DFT results

At the DFT-r2SCAN level, HfSiS4 (I41/amd, #141) shows a computed energy gap of 2.1 eV. According to revPBE, YRbS2 (R-3m, #166) ((0001)-plane biaxial strain: -3%, cell clamped out of plane) has a computed energy gap of 2.1 eV. When YRbS2 (R-3m) is measured, the band gap is 4.04 eV (doped, band edge in photoluminescence excitation). At the DFT-r2SCAN level, cubic Li3Sb (+1% uniaxial deformation along [111], cell otherwise fixed) shows a computed energy gap of 1.1 eV. Experimentally, unstrained Li3Sb (β, Fm-3m) has a band gap of 1.25 eV. According to HSE06@PBE, ZrO2 (P42/nmc, #137) (under uniaxial strain of +3% in the [110] direction) has a computed energy gap of 5.8 eV. Experiment gives unstrained ZrO2 (tetragonal, P42/nmc) a band gap of 5.8 eV.